Calculated properties

compound; space group; case; method; remark; result; measured
Au3 Cu2; #164; -; PBEsol+D3(BJ); -; energy of formation 0.11 eV/atom; -
Al3 Cu3 Pt1; #160; -; PET-MAD-S 1.6 (machine-learned potential); -; bulk modulus 122 GPa; -
LiLa2RuO6; P21/c; -1.2% biaxial strain in the (001) plane; r²SCAN; -; "largest spin moment on one atom 2.009 μB; median energy of the optical transitions 6.698 eV; energy relative to the unstrained cell 2.384 meV/atom; mean in-plane stress, positive in tension -2.331 GPa"; unstrained LiLa2RuO6 (P21/c): ordered moment = 2.2 μB (for Ru, give or take 0.2, by neutron diffraction)
Cd3 Pb1 Se1 Te3; #25; -; r²SCAN; -; calculated smallest direct gap 1.884 eV; -
Co1 Pd4 Sn5; #123; -; MACE-MPA-0 (machine-learned potential); -; "elastic constant C44 7.92 GPa; Poisson's ratio (Hill average) 0.436; longitudinal speed of sound in a polycrystal 3.306 km/s; transverse speed of sound in a polycrystal 1.110 km/s; elastic Debye temperature 142.1 K"; -
Hf2Ni3Si4; P-3m1; -; r²SCAN; -; volume 15.1 Å³/atom; -
In1 Ni1 Pd2; #123; on the lattice of Pd2AuIn; PBEsol; -; bulk modulus 98 GPa; -
SnPt2Se6; C2/m; -; r²SCAN+D3(BJ); -; energy of formation -0.46 eV/atom; -
Au3 Cu1 In2; #156; on the lattice of Au3AgIn2; HSE06; -; calculated band gap 0.00 eV; -
La1 Lu2 O7 Ta1; #63; -; PBEsol; -; calculated smallest direct gap 3.584 eV; -
Cd4 Mg3 Se7; #160; -; r²SCAN; -; "elastic constant C13 34.82 GPa; elastic constant C33 82.69 GPa; elastic constant C44 14.02 GPa; Poisson's ratio (Hill average) 0.356; longitudinal speed of sound in a polycrystal 3.960 km/s; transverse speed of sound in a polycrystal 1.874 km/s"; -
Au2 Nb1 Se1; #166; -; HSE06; without LO-TO splitting; top optical phonon 168 cm-1; -
Mn1 Ni1 P1; #129; -; PBEsol; -; "density of states within about 0.2 eV of the Fermi level 0.525 states/eV per atom; spin polarisation near the Fermi level -71.94 %; largest spin moment on one atom 2.106 μB; magnetocrystalline anisotropy (positive for an easy axis) -0.089 meV/atom; magnetocrystalline anisotropy per volume (positive for an easy axis) -1.290 MJ/m³; orbital moment of the most magnetic element 0.006 μB"; -
Co1 Ir1 Ru4; #156; -2.4% uniaxial strain along [11-20]; vdW-DF2; -; "density of states within about 0.2 eV of the Fermi level 0.912 states/eV per atom; spin polarisation near the Fermi level -2.86 %; largest spin moment on one atom 1.248 μB"; -
Ga2 Mg1 Te4; #97; at 2 GPa; HSE06; -; calculated band gap 0.19 eV; -
CdWN2; P63/mmc; -; HSE06; -; bulk modulus 246 GPa; -